We ran PBEsol on MoZrS$_4$ (Cmmm, orthorhombic) (at 3 GPa) and found that its density of states within about 0.2 eV of the Fermi level is 0.706 states/eV per atom.
We ran PBE on Ta$_2$CuAl (Pmmm, orthorhombic) and found that its lowest optical phonon at the zone centre (negative if imaginary) is 73.68 cm⁻¹.
Experiment gives unstrained SiC (cubic, F-43m) a smallest direct gap of 6.0 eV (300 K). We ran PBE on 6H-SiC (P63mc) (+1% biaxial strain in the (0001) plane) and found that its computed smallest direct gap is 3.129 eV.
When MoTi2CN2 (Imm2) is calculated with PET-OMAD-S (machine-learned potential) (remark: without LO-TO splitting), the highest zone-center phonon is 708 cm⁻¹.
When YCdSn2 (Amm2) is calculated with PBE, the formation energy is -0.29 eV per atom.
When Si$_7$Ge$_3$Sn$_4$ (Imm2, orthorhombic) (uniaxial strain ε = +1% along [010]) is calculated with PBEsol, the density of states within about 0.4 eV of the Fermi level is 0.108 states/eV per atom, the energy relative to the unstrained cell is 0.721 meV/atom and the uniaxial stress, positive in tension is 0.909 GPa.
We ran PBEsol on CaLa$_2$TiO$_6$ (P2$_1$/c, monoclinic) and found that its lattice constant a is 5.637 Å, its lattice constant b is 5.853 Å, its lattice constant c is 9.840 Å, its density is 5.746 g/cm³, its mean distance to the nearest neighbour is 2.079 Å and its β of the conventional cell is 124.7 °.
Measurements on Fe (Im-3m) find a volume of 11.77 Å³/atom (300 K, diffraction). We ran MACE-MPA-0 (machine-learned potential) on bcc Fe and found that its volume is 11.9 Å³ per atom.
When HfTiC (R3m, rhombohedral) ((10$\bar{1}$0)-plane biaxial strain: +0.5%) is calculated with PBE, the density of states within about 0.2 eV of the Fermi level is 0.625 states/eV per atom, the mean Fermi velocity is 3.105 10⁵ m/s, the energy relative to the unstrained cell is 0.699 meV/atom and the mean in-plane stress, positive in tension is 1.369 GPa.
We ran SevenNet-l3i5 (machine-learned potential) on ordered In$_{0.75}$Ga$_{0.25}$P (P$\bar{4}$3m, cubic) ((111)-plane biaxial strain: +1.2%) and found that its energy relative to the unstrained cell is 3.022 meV/atom and its mean in-plane stress, positive in tension is 1.605 GPa.
We ran PBEsol on LiFe$_2$ZnAs$_2$ (Pmma, orthorhombic) (+2% biaxial strain in (001), no Poisson relaxation) and found that its mean distance to the nearest neighbour is 2.422 Å, its shortest distance from As to its first shell of neighbours is 2.343 Å and its longest distance from As to its first shell of neighbours is 2.838 Å.
Measurements on TlInS2 (P63/mmc) find a volume of 23.43 Å³/atom (diffraction). When TlSe-type TlInS$_2$ is calculated with r2SCAN, the volume is 26.1 Å³ per atom.
When SrVSn$_2$Si$_2$ (Amm2, orthorhombic) is calculated with PBEsol, the magnetic moment is 0.41 μB per atom.
When BiBr3 (P63/m) is calculated with LAK, the computed smallest direct gap is 3.464 eV.
We ran PBE on Ti$_7$NiSi$_8$ (Cm, monoclinic) ((100)-plane biaxial strain: -0.8%) and found that its density of states within about 0.4 eV of the Fermi level is 0.533 states/eV per atom, its energy relative to the unstrained cell is 1.545 meV/atom and its mean in-plane stress, positive in tension is -2.120 GPa.
We ran MACE-MPA-0 (machine-learned potential) on NaLaGe$_2$O$_6$ (I$\bar{4}$2m, tetragonal) and found that its volume is 11.1 Å³ per atom.